Calculated properties

At the HSE06 level, TiGe (F-43m) (remark: doubtful: the step to a band edge, which was taken from another method's bands, may not hold here) shows a calculated direct band gap of 0.698 eV.
At the PBEsol level, Br1 Cs1 F1 (I4/mmm) (ε$_{biax}$ = +1.5% in the (001) plane) shows a calculated direct band gap of 2.704 eV.
At the HSE06@PBE level, yttrium tantalate (P-4m2) shows a calculated direct band gap of 4.783 eV. Measurements on YTaO4 (C2/c) find an optical gap of 5.0 eV (single crystal, absorption edge from Tauc plots of polarized transmittance).
At the PBE0@PBE level, HfC (P63mc) (-1% biaxial strain in the (0001) plane) shows a calculated direct band gap of 2.204 eV.
According to PBE, LiF2H (R-3m) (+1% biaxial strain in the (0001) plane) has a calculated direct band gap of 8.210 eV.
According to PBEsol, B1 C7 Cs1 (Amm2) has a calculated direct band gap of 0.462 eV.
According to PBE, Sc3InN4 (C2/m) (+0.75% biaxial strain in the (001) plane) has a calculated direct band gap of 1.412 eV.
According to r2SCAN, boron subphosphide (R-3m) has a calculated direct band gap of 2.744 eV.